{"compound": "CaMgAl4", "space_group": "F-43m", "method": "HSE", "calculated band gap [eV]": 0.00}
{"compound": "BaCu2O2", "space_group": "I41/amd", "system": "+3% biaxial strain in the (110) plane", "method": "DFT-LDA", "energy relative to the unstrained cell [meV/atom]": 10.63, "mean in-plane stress, positive in tension [GPa]": 3.605}
{"compound": "Sc3Pd2Sn4", "space_group": "P-6", "method": "PET-OMAD-S (machine-learned potential)", "volume [Å³ per atom]": 20.6}
{"compound": "CaBeSe2", "space_group": "I-42d", "method": "PET-OMat-S (machine-learned potential)", "lowest optical phonon at the zone centre (negative if imaginary) [cm⁻¹]": 50.00}
{"compound": "SnAu", "space_group": "Pm-3m", "expt.": "SnAu (P63/mmc): volume = 22.35 Å³/atom (diffraction)", "method": "OFR2", "volume [Å³ per atom]": 21.3}
{"compound": "CoNi5In2", "space_group": "I4/mmm", "method": "SevenNet-l3i5 (machine-learned potential)", "energy of formation [eV per atom]": -0.03}
{"compound": "In2SnBr4", "space_group": "C2/m", "method": "GGA-PBEsol", "mean distance from the Br site to its first shell of neighbours [Å]": 3.167}
{"compound": "Nb3WMo3", "space_group": "Fmm2", "method": "MACE-MPA-0 (machine-learned potential)", "bulk modulus [GPa]": 266}